First-principles data

TiNiGe [Pnma, no. 62]; r²SCAN; formation energy -0.70 eV per atom
MnPtF6 [R-3]; r2SCAN+U; net magnetic moment 0.00 μB per atom
InV2O5 [Cmcm]; r2SCAN+U; calculated band gap 0.00 eV
Rb3AuGe4 [Pmmn]; r²SCAN; formation energy -0.32 eV per atom
CsNaPbO3 [C2/c, no. 15]; r2SCAN+rVV10; formation energy -1.44 eV per atom
ZnTiNb2O8 [P2, no. 3]; G0W0 with spin-orbit coupling; calculated band gap 4.28 eV
Cd2Ge2As3N [C2, no. 5]; r²SCAN; volume 21.6 Å³ per atom
LiNd2RuO6 [P21/c]; r2SCAN+rVV10; formation energy -2.74 eV per atom
(100) Mg2Mn3O8 surface [C2/m, no. 12]; r2SCAN+U; surface energy 1.00 J/m²
ordered BeTe0.5Se0.5 [P-4m2, no. 115]; r2SCAN+rVV10; calculated band gap 2.21 eV
Ca3Al3SbSi2O14 [P321, no. 150]; r²SCAN; density 3.66 g/cm³; energy above competing phases 3 meV/atom; cohesive energy 6.07 eV/atom
Cu2ZnSiTe2Se2 [C2, no. 5]; r2SCAN+rVV10; volume 23.4 Å³ per atom
La4Pd3Pb4 [R3]; PBEsol+DMFT at 600 K with a fixed double counting, paramagnetic; paramagnet's gap by DMFT 0.0 eV; mass enhancement by DMFT 1.00; electronic heat capacity coefficient γ by DMFT, per formula unit 19.0 mJ/(mol K²); largest instantaneous local moment along one axis by DMFT 0.72 μB; paramagnet's largest lasting local moment along one axis by DMFT 0.00 μB
CaTi2SnO6 [P2_1/m, no. 11], ISPIN = 1; r²SCAN; volume 11.6 Å³ per atom
(021) Zr8Bi surface [Cmcm, no. 63]; r²SCAN; surface energy 1.55 J/m²
(110) t-Na3PS4 surface; r2SCAN+rVV10; surface energy 0.46 J/m²
pentlandite Co9S8; r²SCAN; volume 13.5 Å³ per atom [experimental value: volume 14.39 Å³/atom (diffraction)]
ordered ZnGe0.5Si0.5P2 [I-4, no. 82]; AFQMC on the volume (with the RPA's size correction); bulk modulus by AFQMC 91.7 GPa; volume by AFQMC 19.43 Å³ per atom; correction by AFQMC to the volume 0.2 %
alpha-Sb2O3; r²SCAN; volume 18.0 Å³ per atom [experimental value: volume 17.34 Å³/atom (diffraction)]
FeAl6 [Cmcm, no. 63]; r²SCAN; ratio of the density of states at the Fermi level to its mean on the emptier side 0.786; mean density of states on the emptier side 0.42 per eV per atom
Na2Mg3F8 [R-3m, no. 166]; r²SCAN; density 2.78 g/cm³; energy above competing phases 43 meV/atom; cohesive energy 4.65 eV/atom
AgZn2AlTe4 [I-42m]; HSE; calculated least direct gap 2.08 eV
perovskite CaMoO3; r2SCAN+U; formation energy -2.63 eV per atom [experimental value: formation enthalpy -299.4 kcal/mol, or -2.597 eV/atom (298 K)]
KAs [P2_12_12_1, no. 19]; r²SCAN; bulk modulus 18 GPa
(310) tetragonal CaTiO3 surface; r²SCAN; surface energy 1.27 J/m²
P4Se5 [Pna2_1, no. 33]; r2SCAN+D4; calculated least direct gap 1.98 eV
Ca2Ta2O7 [Cmcm, no. 63]; r²SCAN; bulk modulus 150 GPa
(120) Ni3B surface [Pnma, no. 62], ISPIN = 1; r²SCAN; surface energy 2.73 J/m²
Ba4Mn3O10 [Cmce, no. 64]; r2SCAN+U; density 6.08 g/cm³; energy above competing phases -10 meV/atom
Sc2NiSi [P2_1/m, no. 11]; r²SCAN; volume 17.5 Å³ per atom
Rb2Na2CeO4 [C2/m]; HSE; formation energy -1.98 eV per atom
half-Heusler NbCoSb [F-43m, no. 216]; r²SCAN; formation energy -0.20 eV per atom